Simulation summary

r2SCAN+rVV10 run on K2PaF7 (space group C2/c) (remark: with a line 88% as strong at 335 cm⁻¹) finished: position of the strongest Raman peak between 120 and 400 cm⁻¹ = 278 1/cm
DFT (r2SCAN) run on Fe5Ir (space group Cmmm), (100) surface finished: γ_surf = 2.54 J/m^2
r2SCAN+rVV10 run on Sb8Se3S9 (space group P-1) finished: compression modulus = 29 GPa
DFT (r2SCAN) run on CdCa3O4 (space group Cmmm, no. 65) finished: lattice contribution to the thermal conductivity along a at 300 K (Boltzmann transport, r2SCAN functional) = 9.74 W/mK, component of the lattice thermal conductivity tensor along b at 300 K (DFT-r2SCAN, BTE) = 8.80 W/mK, c-axis phonon thermal conductivity κph at T = 300 K (Boltzmann transport equation, r²SCAN meta-GGA) = 11.41 W/mK, r2SCAN BTE mean free path Λ50 at 50% thermal conductivity accumulation at 300 K = 50.6 nm, Tr(κL)/3 of the isotopically pure material at 300 K (BTE, r2SCAN functional) = 10.14 W/mK, Γ_4ph/Γ_total of heat-carrying phonons at 300 K (r2SCAN, BTE) = 12.0 %
Boltzmann equation in the hybrid HSE06, with Cu's mass set to 107.9 run on In2CuAsTe2 (space group I-4m2, no. 119), temperature: 300, mass of: Cu, mass: 107.9 finished: wave-like tunneling fraction of κL at 300 K from the HSE06 Boltzmann transport equation with one element's atomic mass altered = 1.24 %, relative contribution of four-phonon processes to the scattering of heat-carrying modes at 300 K, from the HSE06 Boltzmann transport equation with the atomic mass of one element modified = 14.0 %, phonon mean free path at 50% cumulative lattice thermal conductivity at 300 K (BTE, HSE06, one element's mass changed) = 213.1 nm, a-axis phonon thermal conductivity κph at T = 300 K from HSE06 Boltzmann transport with one element's mass artificially changed = 7.03 W/mK, HSE06 phonon thermal conductivity in the b direction at 300 K from Boltzmann transport theory with one element's mass artificially altered = 7.03 W/mK, lattice thermal conductivity along the c axis at 300 K (BTE, HSE06) with the atomic mass of one element altered = 4.71 W/mK
HSE06+D3 run on cadmium indium selenide (space group P-3m1, no. 164) finished: net magnetization = 0.00 μB per atom
DFT (r2SCAN) run on Al3Pd2Sc5 (space group Cmcm, no. 63) finished: formation enthalpy = -0.54 eV atom⁻¹
DFT (r2SCAN) run on (100) rock salt dysprosium monoselenide surface finished: work function φ = 2.72 eV
r2SCAN+rVV10 run on TiPr2O5 (space group Pnma, no. 62) (remark: 4f moments left out) finished: net magnetization = 0.00 μB per atom
DFT (r2SCAN) run on MnNa2GeO4 (space group Pc, no. 7) (remark: without LO-TO splitting) finished: highest phonon wavenumber at q = 0 (without LO–TO splitting) = 755 1/cm
DFT (r2SCAN) run on Co3O4 (space group Fd-3m) finished: calculated bandgap energy = 1.28 eV
Meep, on r2SCAN+rVV10 run on Mn8Ge (space group Fmmm, no. 69) finished: polarization extinction ratio (PER) of the wire grid at 365 nm = 31.0 dB, WGP transmission T (λ = 365 nm) = 65 %
DFT (r2SCAN) run on GaGeO3 (space group P-31m) finished: maximum directional lattice thermal conductivity at 300 K from the Boltzmann transport equation with r2SCAN = 30.02 W/mK
r2SCAN+rVV10 run on Tl2CdGePo4 (space group I-42m, no. 121) finished: mass per unit volume = 8.92 g/cm3, energy relative to competing phases = -6 meV per atom, E_coh = 2.68 eV atom⁻¹
r2SCAN+rVV10 run on AlCdSbSe (space group Pmn21, no. 31), temperature: 300 finished: c-axis phonon thermal conductivity κph at T = 300 K (Boltzmann transport equation, r²SCAN meta-GGA) = 6.15 W/mK
r2SCAN+U run on V3CaO8 (space group C2/m, no. 12) finished: mass per unit volume = 3.34 g/cm3, energy relative to competing phases = 18 meV per atom
revTPSS run on NiAs-type TiSb (space group P63/mmc) finished: volume = 21.8 Å³/atom [lab value: volume 22.91 Å³/atom (diffraction)]
DFT (r2SCAN) run on CaSO3 (space group Pnma) finished: shear elastic modulus = 29 GPa, Young's modulus = 75 GPa
r2SCAN's bands fitted to HSE06's (with spin-orbit coupling) run on AuNa2Sb (space group Cmcm, no. 63), temperature: 600, bands: hse06, carriers: holes, doping: 19 finished: HSE06+SOC band gap of the bands used = 0.55 eV
DFT (r2SCAN) run on GaPdCa (space group Pnma, no. 62) finished: formation enthalpy = -0.77 eV atom⁻¹
DFT (r2SCAN) run on (131) Lu3CO2 surface (space group C2/c, no. 15) finished: γ_surf = 1.29 J/m^2
G₀W₀@r2SCAN, with spin-orbit coupling where it matters, at 300 K run on Ca2Ba2Sb2S (space group I4/mmm, no. 139) finished: hole DOS effective mass (G0W0) = 0.61 m0
phonons alone in r2SCAN, at 300 K run on FeAl3Si2 (space group I4cm) finished: electron λ_mfp (300 K, r2SCAN) = 6.1 nm
B3LYP run on CaTiO3 (space group R-3c) finished: formation enthalpy = -3.44 eV atom⁻¹ [lab value: CaTiO3 (Pnma): formation enthalpy -1660.6 kJ/mol (298 K)]